[PBEsol] SiSn in P3m1, (11-20) surface, 8.5 Å film, hydrogen-capped (remark: doubtful: the reference from which the result counts may be unsound): surface formation energy with respect to the bulk and H₂ molecules = 0.302 J/m2
[PBE] CoNiCu in P3m1, (11-20) surface, 3.7 Å film: net spin moment = 0.85 μB per atom
[HSE06@PBE] beta-GaS in P63/mmc, sheet, 2 layers: calculated band gap = 2.79 eV; vs expt.: GaS (2H hexagonal, P63/mmc): band gap 2.7 eV (few layers, 5 layers, spectroscopic imaging ellipsometry)
[PBEsol] NaCl-type AgCl, Cd_Ag, sublattice concentration 1/16 (remark: doubtful): substitutional energy = -0.09 eV
[PW91] MgZnO₂ in #123: mean atomic volume = 9.8 Å^3/atom
[r2SCAN] InGa₂Al₂As₅ in #8, (0 1 0)-oriented surface, film thickness 4.1 Å (remark: doubtful: it includes the strain energy of another functional's geometry): γ_surf = 0.58 J/m2
[PBEsol] Ga₆Te₃Se₂S, atomically thin sheet (remark: doubtful): EA = 4.50 eV
[PBE] MnFeB₂, slab cut parallel to the (100) plane, ~7 Å thick, indexed on the ordered crystal's axes, outermost Fe replaced by V: net spin moment = 0.84 μB per atom